## NiPdPt6Ge4 in Pm
r2SCAN+rVV10 results
mean atomic volume: 15.1 A^3/atom

## Pd (palladium) in No. 166
DFT-PBEsol results
mean atomic volume: 14.6 A^3/atom
lab value: Pd (Fm-3m): volume 14.75 Å³/atom (diffraction)

## Sc7Ge2Te2 in Imm2
PET-OMat-S (machine-learned potential) results
mean atomic volume: 22.6 A^3/atom

## MoRu3Si2 in No. 123
DFT-r2SCAN results
mean atomic volume: 13.1 A^3/atom

## B4LaW in No. 65
DFT-PBEsol results
mean atomic volume: 11.3 A^3/atom

## Co4Nb3Si4Ta in No. 25
PET-OMat-S (machine-learned potential) results
mean atomic volume: 13.8 A^3/atom

## HfSe2Te2Zr in No. 8
r2SCAN+D3(BJ) results
mean atomic volume: 28.1 A^3/atom

## Al2Se4Te in No. 87
DFT-PBEsol results
mean atomic volume: 25.1 A^3/atom

## Ag2Au3In5Ni2 in No. 44
DFT-r2SCAN results
mean atomic volume: 18.3 A^3/atom

## NaPoSe2 in I41/amd
PET-MAD-S 1.6 (machine-learned potential) results
mean atomic volume: 27.0 A^3/atom

## Ba3In2Bi2Sb2 in Cm
DFT-PBEsol results
mean atomic volume: 36.2 A^3/atom

## GaInS2 in No. 15
WC results
mean atomic volume: 23.0 A^3/atom

## Ni5Al3 in Cmmm
DFT-PBEsol results
mean atomic volume: 11.3 A^3/atom

## Co3CrRh5 in No. 44
DFT-PBEsol results
remark: doubtful
mean atomic volume: 12.2 A^3/atom

## NbS6SnW in No. 8
r2SCAN+D3(BJ) results
mean atomic volume: 20.1 A^3/atom

## CoNi3Cu4 in Fmm2
DFT-r2SCAN results
mean atomic volume: 11.1 A^3/atom

## Mg4Zn3 in No. 176
r2SCAN+D3(BJ)-ATM results
mean atomic volume: 17.7 A^3/atom

## BaZn in No. 194
DFT-PBEsol results
mean atomic volume: 37.4 A^3/atom

## As2NbSe2Ta in No. 15
PET-OMat-S (machine-learned potential) results
mean atomic volume: 19.1 A^3/atom

## half-Heusler BiNiZr
vdW-DF3-opt2 results
mean atomic volume: 20.2 A^3/atom

## As3Co4Mg2P in No. 38
MACE-MPA-0 (machine-learned potential) results
mean atomic volume: 14.7 A^3/atom

## FeTa2O6 (ferrous tantalate) in No. 12
DFT-PBEsol results
mean atomic volume: 12.2 A^3/atom
lab value: FeTa2O6 (P42/mnm): volume 11.58 Å³/atom (diffraction)

## Cd6Ru in No. 225
DFT-HSE06 results
mean atomic volume: 20.8 A^3/atom

## V2MnNi3Ga2 in Pn-3m
SevenNet-0 (machine-learned potential) results
mean atomic volume: 12.1 A^3/atom